Computed values

compound & space group & experiment & functional & result \\
\hline
KInBr4 & Pnna & - & r2SCAN+rVV10 & computed band gap 3.4 eV \\
potassium lead chloride & I4/mcm, tetragonal & - & r2SCAN+rVV10 & highest vibration at Γ, without the longitudinal shift 220 cm⁻¹; frequency of the strongest Raman line 212 cm⁻¹; scattering efficiency of the strongest Raman line above 50 cm⁻¹ 432.9 10⁻⁹ per cm and steradian; scattering efficiency of all the Raman lines above 50 cm⁻¹, longitudinal ones aside 989.6 10⁻⁹ per cm and steradian; share of the strongest Raman line in the area of all above 50 cm⁻¹, longitudinal ones aside 44 % \\
Br5 Cs3 H1 K1 & P4mm, tetragonal & - & r2SCAN+rVV10 & volume 35 Å³/atom \\
high-temperature tetragonal niobium oxide phosphate & - & - & DFT-r2SCAN & computed band gap 3.7 eV \\
lithium hexafluorotitanate & P4$_2$/mnm, tetragonal & volume = 10.64 Å³/atom (diffraction) & DFT-r2SCAN & volume 11 Å³/atom \\
Ge2 H6 Ir1 Mg6 & I4/mmm, tetragonal & - & DFT-r2SCAN & phonon-limited resistivity at 300 K along the best direction in r2SCAN 27.99 μΩ cm; ratio of the highest to the lowest resistivity by direction in r2SCAN 1.97; phonon-limited resistivity at 77 K by Ziman's formula in r2SCAN 3.03 μΩ cm; rise of the phonon-limited resistivity with temperature at 300 K 0.482 % per K; Drude lifetime of the electrons at 300 K in r2SCAN 14.6 fs; plasma energy in r2SCAN 3.16 eV \\
intermetallic LiSr$_2$Mg$_3$ & P6$_3$/mmc, hexagonal & - & DFT-r2SCAN & share of sunlight that a flat surface absorbs 22 %; plasmonic quality −ε1/ε2 at 300 nm 1.02; reflectance at 300 nm 51 %; transmittance of daylight through a film 10 nm thick 57 % \\
thallium copper beryllium telluride (TlCuBe$_2$Te$_4$) & Pc, monoclinic & - & DFT-r2SCAN & energy of formation -0.3 eV/atom \\
discandium carbide & P$\bar{3}$m1, trigonal & - & DFT-r2SCAN & density 3.12 g/cm³; states at Fermi level 0.68 per eV per atom \\
sodium mercury tantalum fluoride (NaHg$_2$TaF$_8$) & P$\bar{3}$1c, trigonal & - & DFT-HSE06 & net moment 0.0 μB/atom \\
intermetallic HfNiIr$_6$ & P4/mmm, tetragonal & - & DFT-r2SCAN & density 19.97 g/cm³; energy above competing phases 90 meV/atom; cohesive energy 7.06 eV/atom; states at Fermi level 0.91 per eV per atom \\
K2Sn(BO3)2 & R-3m & - & r2SCAN+rVV10 & energy of formation -2.4 eV/atom \\